Computed values

Calculations on orthorhombic YGe (Cmcm, orthorhombic) with DFT-r2SCAN yield a density ρ of 5.46 g/cm3, a formation energy ΔEcp relative to the most competing phases of 60 meV atom⁻¹, a cohesion energy of 4.92 eV/atom and an electronic density of states at the Fermi level N(EF) of 0.35 per eV per atom. Calculations on orthorhombic Zr3GaO (Cmcm, orthorhombic) with DFT-r2SCAN yield a surface energy for the energetically favored orientation and termination of 1.57 J/m^2 and a Φ (lowest-energy face, lowest-energy termination) of 3.76 eV. Calculations on monoclinic CeAg2O3 (C2/m, monoclinic) with DFT-r2SCAN yield a density ρ of 6.40 g/cm3, a formation energy ΔEcp relative to the most competing phases of 112 meV atom⁻¹ and a cohesion energy of 4.86 eV/atom. Calculations on orthorhombic Sn3I4Br2 (Fdd2, orthorhombic) with DFT-r2SCAN yield a density ρ of 4.37 g/cm3, a formation energy ΔEcp relative to the most competing phases of 27 meV atom⁻¹ and a cohesion energy of 2.55 eV/atom. Calculations on triclinic Ba13Bi11O36 (P-1, triclinic) with DFT-r2SCAN yield a crystal elongation from the Wulff construction of 1.06, a flatness of the minimum-surface-energy crystal shape of 1.11, a percentage of total facet area from the dominant form in the equilibrium morphology of 17 %, a mean specific surface energy of the Wulff polyhedron of 0.67 J/m^2, a formation energy E_f of 5 nm NPs of -1.943 eV/atom and a sphericity of the Wulff shape of 0.94. With DFT-r2SCAN, we obtain for tetragonal Pd6Zn2B (I4/m, tetragonal) a bulk modulus of 168 GPa. With r²SCAN+U, at the ground state's structure, we obtain for hexagonal BaMgSiO4 (P6_3, hexagonal) an estimated energy of the trivalent cerium 5d state below the bottom of the conduction band of 0.90 eV. With r²SCAN+rVV10, we obtain for rhombohedral Sr2La2Bi3 (R-3m, rhombohedral) a formation energy from the elements of -1.06 eV/atom. With r²SCAN+rVV10, we obtain for Ge4Se3S (R-3m) a net magnetization of 0.00 μ_B/atom. Calculations on Ba5In3HfTa3O18 (P21/m) with DFT-r2SCAN yield a density ρ of 7.94 g/cm3, a formation energy ΔEcp relative to the most competing phases of 31 meV atom⁻¹ and a cohesion energy of 6.29 eV/atom. With DFT-r2SCAN, we obtain for monoclinic BaSc6Te8 (P2/m, monoclinic) a bulk modulus of 44 GPa. Calculations on tetragonal CoSbO4 (P-42_1m, tetragonal) (element: O) with r²SCAN+U yield a formation energy of a surface O vacancy of 1.09 eV. Calculations on a (100)-oriented surface of orthorhombic Mo3TeS5 (Cmc2_1, orthorhombic) with r²SCAN+rVV10 yield a surface formation energy of 1.52 J/m^2. Calculations on a (111)-oriented surface of Heusler Co2ZrAl with DFT-r2SCAN yield a surface formation energy of 2.50 J/m^2. Calculations on FeSi (Pm-3m) with DFT-r2SCAN yield a bulk modulus of 271 GPa. In the lab, it shows a bulk modulus of 225 GPa (powder, experimental equation of state to 67 GPa). Calculations on MgSc2Se4 (P21/c) with DFT-HSE06 yield a calculated minimum direct band gap of 2.14 eV. In the lab, MgSc2Se4 (Fd-3m) shows a band gap of 2.3 eV (powder, optical absorption).